First-principles data

## Mg4RhPd2Ag (R-3m)
SevenNet-0 (machine-learned potential) results
remark: without LO-TO splitting
highest-frequency Γ mode without LO–TO splitting: 248 cm⁻¹

## RbPbCl3 (R-3), +1.6% isotropic strain within the (11-20) plane
ωB97X results
theoretical minimum direct band gap: 9.105 eV

## GaSiP (R3m)
HSEsol results
theoretical band-gap energy: 1.57 eV

## C4H10NO5Re (Pca21), external pressure of 2 GPa
DFT (r2SCAN) results
remark: doubtful
hole effective mass mh* harmonically averaged over directions: 5.460 m_0

## C6Cl2N2S4 (P21/c), at 4 GPa
r²SCAN+D3(BJ) results
remark: without LO-TO splitting
highest-frequency Γ mode without LO–TO splitting: 1582 cm⁻¹

## Co6InO8 (Fm-3m)
DFT (r2SCAN) results
volumetric mass density: 5.458 g/cm3
mean nearest-neighbour distance: 1.895 Å
a: 8.987 Å
⟨dNN⟩ (Co site, 4-fold coordination): 1.872 Å

## cubic FeF3 (Pm-3m), +−+− spin arrangement
DFT-PBEsol results
magnetic moment: 0.00 μB per atom

## LuAgOSe (P4/nmm)
DFT-PBEsol results
remark: without LO-TO splitting
highest-frequency Γ mode without LO–TO splitting: 525 cm⁻¹

## Mn4Co8Sn3Si (R-3m)
DFT (r2SCAN) results
average volume per atom: 12.6 Å^3/atom

## WSn2S6 (R-3)
DFT (r2SCAN) results
remark: doubtful: it includes the strain energy of another functional's geometry
formation energy from the elements: -0.52 eV per atom

## PtNi4 (I4/m), +2.4% equibiaxial strain in (001), other strain components zero
DFT (LDA) results
density of states within about 0.2 eV of the Fermi energy: 1.660 states/eV per atom
spin polarization near EF: -74.28 %
maximum local spin moment: 0.642 Bohr magnetons

## CaAu4Bi4 (I4/m)
DFT (LDA) results
average volume per atom: 25.3 Å^3/atom

## HfNbGaC (P-6m2)
TM results
formation energy from the elements: -0.78 eV per atom

## GeSn2 (P-3m1)
LAK results
remark: doubtful: it includes the strain energy of another functional's geometry
formation energy from the elements: 0.12 eV per atom

## MoIrCo (P21/m)
DFT-PBEsol results
average volume per atom: 13.1 Å^3/atom

## Rb2MnF5 (P4/mmm)
hybrid DFT (HSE06) results
maximum local spin moment: 3.766 Bohr magnetons
experimental value: ordered moment 3.3 μB (for Mn, give or take 0.1, by neutron diffraction, on a powder)

## Cs3FeSe4 (I4/mmm)
DFT-PBEsol results
remark: not the ground state; doubtful: two programs disagree under PBEsol
maximum local spin moment: 2.743 Bohr magnetons

## CaLa2ZrO6 (R-3)
DD-r²SCANH results
E_onset (α = 10 μm⁻¹): 7.058 eV
optical reflectivity at a wavelength of 589 nm: 10.36 %
refractive index at a wavelength of 589 nm: 1.949
optical constant k at λ = 589 nm: 0.000
refractive index at a wavelength of 193 nm: 2.398
optical constant k at λ = 193 nm: 0.000

## Ag7Pb3 (C2/m)
hybrid DFT (HSE06) results
theoretical band-gap energy: 0.00 eV

## Ga2CS (I-42d), keeping the Al2CS lattice
TASK results
electron effective mass m*: 0.34 m_0

## Ca2CrAs3 (P-1)
DFT-PBEsol results
Debye characteristic temperature from elastic data: 277.0 K

## Ga5Al2N5Sb2 (R3m)
MACE-MPA-0 (machine-learned potential) results
formation energy from the elements: -0.38 eV per atom

## Co7Al2 (P-3m1)
PET-OMat-S (machine-learned potential) results
formation energy from the elements: -0.18 eV per atom

## LaZrO2 (R-3m)
DFT (r2SCAN) results
density of states within about 0.2 eV of the Fermi energy: 0.477 states/eV per atom
Fermi velocity averaged over the Fermi surface: 5.597 10⁵ m/s